Computed values

tetragonal Au4 Hf1 Mn1 (#123) by HSE12s (remark: without LO-TO splitting) -> highest zone-center phonon frequency 171 cm-1
tetragonal Cu2 Ni1 (#139), -0.8% uniaxial strain along [110] by HSE06 (remark: without LO-TO splitting) -> highest zone-center phonon frequency 243 cm-1
trigonal Hf2 S2 Se4 Sn1 (#156), +2% uniaxial strain along [11-20] by HSE06+D3(BJ) (remark: without LO-TO splitting) -> highest zone-center phonon frequency 340 cm-1
rhombohedral As1 Ga1 P1 Tl1 (#160), on the lattice of InGaPAs by PBEsol (remark: without LO-TO splitting) -> highest zone-center phonon frequency 358 cm-1
rhombohedral Al2 Bi3 Ga3 P2 (#160) by PBEsol (remark: without LO-TO splitting) -> highest zone-center phonon frequency 342 cm-1
KNbO3 (P4mm) by SevenNet-l3i5 (machine-learned potential) (remark: without LO-TO splitting) -> highest zone-center phonon frequency 631 cm-1; vs expt.: KNbO3 (orthorhombic perovskite, Amm2): highest zone-centre phonon = 601 cm⁻¹ (ceramic, Raman)
monoclinic Ca2 Hf1 Sb4 V1 (#10) by HSE06 (remark: without LO-TO splitting) -> highest zone-center phonon frequency 205 cm-1
Rb2AuBr (Fm-3m), on the lattice of Cs2AuBr by r²SCAN (remark: without LO-TO splitting) -> highest zone-center phonon frequency 61 cm-1
tetragonal Al1 Mo1 Ni2 (#123) by MACE-MPA-0 (machine-learned potential) (remark: without LO-TO splitting) -> highest zone-center phonon frequency 286 cm-1
ScIr3 (Pm-3m), on the lattice of TiIr3 by LDA (remark: without LO-TO splitting) -> highest zone-center phonon frequency 297 cm-1
Mo6IrCu (P4/mmm) by PBEsol (remark: without LO-TO splitting) -> highest zone-center phonon frequency 254 cm-1
2H-ScCuO2, at 7.5 GPa by r²SCAN (remark: without LO-TO splitting) -> highest zone-center phonon frequency 791 cm-1
trigonal As1 B4 N2 P1 (#156) by GFN1-xTB (tight binding) (remark: without LO-TO splitting) -> highest zone-center phonon frequency 965 cm-1
tetragonal Ca4 O10 Zr3 (#139) by r²SCAN (remark: without LO-TO splitting) -> highest zone-center phonon frequency 800 cm-1
cubic Cr1 Mo1 V2 (#216), +1.5% biaxial strain in the (001) plane by r²SCAN (remark: without LO-TO splitting) -> highest zone-center phonon frequency 304 cm-1
rhombohedral As5 B1 Ga4 (#160), +0.5% uniaxial strain along [11-20] by r²SCAN (remark: without LO-TO splitting) -> highest zone-center phonon frequency 636 cm-1
stannite Cu2CdSnTe4, +1.6% uniaxial strain along [001], other dimensions held by MACE-MPA-0 (machine-learned potential) (remark: without LO-TO splitting) -> highest zone-center phonon frequency 168 cm-1; vs expt.: unstrained Cu2CdSnTe4 (I-42m): highest zone-centre phonon = 196 cm⁻¹ (powder, Raman)
monoclinic As1 Bi1 Cu2 Sb2 Sn2 (#5) by PET-MAD-S 1.6 (machine-learned potential) (remark: without LO-TO splitting) -> highest zone-center phonon frequency 252 cm-1
rhombohedral Bi4 Cd1 Ga4 Se1 (#160) by PBEsol (remark: without LO-TO splitting) -> highest zone-center phonon frequency 221 cm-1
tetragonal aluminum monophosphide (#136), +3% uniaxial strain along [001] by PBEsol (remark: without LO-TO splitting) -> highest zone-center phonon frequency 449 cm-1
Ga3NPAs (P3m1) by PET-OMat-S (machine-learned potential) (remark: without LO-TO splitting) -> highest zone-center phonon frequency 535 cm-1
rhombohedral Bi1 Ga1 Se1 Te2 (#166) by r²SCAN+rVV10 (remark: without LO-TO splitting) -> highest zone-center phonon frequency 190 cm-1
Mg6ZrO8 (Fm-3m) by r²SCAN (remark: without LO-TO splitting) -> highest zone-center phonon frequency 693 cm-1
rhombohedral Co1 Ni1 O2 (#166) by HSE06 (remark: doubtful: a missing or small moment may come from starting with too little spin, or none; without LO-TO splitting) -> highest zone-center phonon frequency 787 cm-1